First-principles data

| formula | space group | system | method | remark | result | measured |
|---|---|---|---|---|---|---|
| beta-trisilicon tetranitride | - | shear strain of +3% between the [112̄0] and [11̄00] directions | GGA-PBEsol | - | hole effective mass (harmonic mean over directions) 1.015 m_e; elastic strain energy 3.228 meV/atom; tangential stress 3.300 GPa | - |
| monoclinic CdCrSi | #5 | - | GGA-PBEsol | - | average distance from the Cd site to its first coordination shell 3.039 angstrom | - |
| SnSSe | P3m1 | on the lattice of ZrSSe | PBE+D3(BJ) | - | polycrystalline shear modulus in the Voigt-Reuss-Hill approximation 24.27 GPa; Young's modulus E in the Hill approximation 61.52 GPa; single-crystal elastic constant C11 130.2 GPa; single-crystal elastic constant C12 38.09 GPa; single-crystal elastic constant C13 20.46 GPa | - |
| 2H-gallium monophosphide | - | (0001) in-plane biaxial strain of +3% | GGA-PBE | - | volume 21.9 Å3/atom | unstrained GaP (F-43m): volume 20.24 Å³/atom (diffraction) |
| WC-type MoN | P-6m2 | - | PET-OMAD-S (machine-learned potential) | doubtful: it includes the strain energy of another functional's geometry | E_form -0.53 eV per atom | MoN (phase not stated): formation enthalpy -0.369 eV/atom |
| orthorhombic NbAg | #65 | at the lattice parameters of MoAg | GGA-PBEsol | doubtful | Fermi velocity averaged over the Fermi surface 5.858 10⁵ m/s | - |
| tetragonal TaGa₃ | #139 | (001) biaxial strain, ε∥ = +2%, ε⊥ = 0 | PET-OMAD-S (machine-learned potential) | - | lowest zone-centre optic mode frequency (negative when imaginary) 73.83 cm-1 | - |
| AgGaSSe | Pm | -2.25% biaxial strain in the (010) plane, other dimensions held | LDA | doubtful | average DOS within approximately ±0.2 eV of the Fermi level 0.335 states/eV per atom | - |